First-principles data

Formula	Space group	System	Theory	Result	measured
KCdSb	P4/nmm, No. 129	-	DFT (r2SCAN)	length of lattice vector a 4.824 Å; lattice parameter c 8.292 Å; crystal density 4.703 g cm⁻³; mean nearest-neighbour distance 3.178 Å; shortest Sb–neighbor distance in the first coordination shell 2.976 Å; longest center-to-vertex distance in the Sb coordination polyhedron 2.976 Å	a = 4.778, c = 8.277 Å (tetragonal, powder XRD)
In₂GaAs₂Sb	Imm2, No. 44	-	DFT (PBE)	length of lattice vector a 4.371 Å; length of lattice vector b 4.394 Å; lattice parameter c 18.61 Å; crystal density 5.306 g cm⁻³; mean nearest-neighbour distance 2.644 Å; shortest As–neighbor distance in the first coordination shell 2.570 Å	-
moncheite (platinum ditelluride)	-	at 1.5 GPa	PBE+D3(BJ)	length of lattice vector a 4.039 Å; lattice parameter c 5.011 Å; crystal density 10.56 g cm⁻³; mean nearest-neighbour distance 2.696 Å; shortest Te–neighbor distance in the first coordination shell 2.696 Å; longest center-to-vertex distance in the Te coordination polyhedron 2.696 Å	PtTe2 (Cd(OH)2 type, P-3m1) at ambient pressure: a = 4.026, c = 5.221 Å (293 K, X-ray powder diffraction); PtTe2 (moncheite, P-3m1) at ambient pressure: density = 10.16 g/cm³
Cu₂V₂O₇ (copper pyrovanadate)	C2/m, No. 12	-	DFT (PBE)	length of lattice vector a 8.697 Å; length of lattice vector b 8.325 Å; lattice parameter c 5.415 Å; crystal density 3.295 g cm⁻³; mean nearest-neighbour distance 1.750 Å; interaxial angle β in the conventional cell 118.8 degrees	Cu2V2O7 (β (ziesite), C2/c): density = 3.869 g/cm³ (calculated from X-ray cell)
ScVSi₂	Pmn2₁, No. 31	-1% biaxial strain in the (001) plane	DFT (PBE)	length of lattice vector a 3.584 Å; length of lattice vector b 6.687 Å; lattice parameter c 5.084 Å; crystal density 4.145 g cm⁻³; mean nearest-neighbour distance 2.478 Å; shortest Si–neighbor distance in the first coordination shell 2.390 Å	-
WSeTe	P63mc	+1% uniaxial strain along [11-20]	PBE+D3(BJ)	length of lattice vector a 3.392 Å; lattice parameter c 13.21 Å; crystal density 9.793 g cm⁻³; mean nearest-neighbour distance 2.601 Å; shortest Se–neighbor distance in the first coordination shell 2.544 Å; longest center-to-vertex distance in the Se coordination polyhedron 2.551 Å	-
anatase TiO2	I41/amd	+0.5% uniaxial strain along [110]	DFT (PBE)	length of lattice vector a 3.809 Å; lattice parameter c 9.690 Å; crystal density 3.774 g cm⁻³; mean nearest-neighbour distance 1.950 Å; shortest O–neighbor distance in the first coordination shell 1.950 Å; longest center-to-vertex distance in the O coordination polyhedron 2.003 Å	unstrained TiO2 (anatase, I41/amd): a = 3.785, c = 9.513 Å (powder, diffraction database), density = 3.9 g/cm³ (specific gravity)
ordered Sn₀.₂₅Ge₀.₂₅Si₀.₅O₂	Imm2, No. 44	-2% biaxial strain in the (001) plane	DFT (PBEsol)	length of lattice vector a 6.040 Å; length of lattice vector b 6.189 Å; lattice parameter c 5.830 Å; crystal density 5.723 g cm⁻³; mean nearest-neighbour distance 1.802 Å; shortest O–neighbor distance in the first coordination shell 1.756 Å	-
HfZrTiN₃	Imm2, No. 44	+1.5% biaxial strain in the (001) plane	DFT (PBEsol)	length of lattice vector a 3.181 Å; length of lattice vector b 4.506 Å; lattice parameter c 9.308 Å; crystal density 8.952 g cm⁻³; mean nearest-neighbour distance 2.198 Å; shortest Zr–neighbor distance in the first coordination shell 2.240 Å	-
RuCo6Ni	Pm	-1.5% uniaxial strain along [001]	DFT (PBEsol)	length of lattice vector a 4.329 Å; length of lattice vector b 2.484 Å; lattice parameter c 8.085 Å; crystal density 9.943 g cm⁻³; mean nearest-neighbour distance 2.422 Å; shortest Co–neighbor distance in the first coordination shell 2.398 Å	-
sigma-Ta₂Al	P4₂/mnm, No. 136	at 2.5 GPa	DFT (r2SCAN)	length of lattice vector a 9.862 Å; lattice parameter c 5.173 Å; crystal density 12.84 g cm⁻³; mean nearest-neighbour distance 2.643 Å; shortest Al–neighbor distance in the first coordination shell 2.666 Å; longest center-to-vertex distance in the Al coordination polyhedron 3.050 Å	Ta2Al (Nb2Al type, P42/mnm) at ambient pressure: a = 9.828, c = 5.232 Å; Ta2Al (P42/mnm) at ambient pressure: density = 12.774 g/cm³ (X-ray)
CaNiZn	Imma, No. 74	at 3 GPa	DFT (PBEsol)	length of lattice vector a 5.225 Å; length of lattice vector b 5.249 Å; lattice parameter c 7.060 Å; crystal density 5.631 g cm⁻³; mean nearest-neighbour distance 2.673 Å; average Ca-site bond length (16 nearest neighbors) 3.057 Å	-